## Si₅Ge₃ (space group P4̄3m), at p = 1.5 GPa
r²SCAN results
volume: 20.7 Å³/atom

## Ga2AlAs3 (space group Cm), -0.5% uniaxial strain along [100]
GGA-PBE results
volume: 23.8 Å³/atom

## TiSiO₄ (space group P2), under uniaxial strain of +0.8% in the [010] direction
GGA-PBEsol results
volume: 16.0 Å³/atom

## Si₄C₃Ge (space group P4̄m2)
PBE+D3(BJ) results
volume: 12.3 Å³/atom

## VMoS₄ (space group P6̄m2)
PBE+D3(BJ) results
volume: 16.8 Å³/atom

## TaLiO₃ (space group R3̄c)
GGA-PBEsol results
volume: 10.6 Å³/atom
measured: TaLiO3 (R3c): volume = 10.57 Å³/atom (293 K, diffraction)

## Ge₈SSe₇ (space group Pm)
rev-vdW-DF2 results
volume: 23.1 Å³/atom

## hexagonal La2O3 (space group P-3m1), -0.8% biaxial strain in the (0001) plane
GGA-PBEsol results
volume: 15.8 Å³/atom
measured: unstrained La2O3 (Ia-3): volume = 18.62 Å³/atom (diffraction)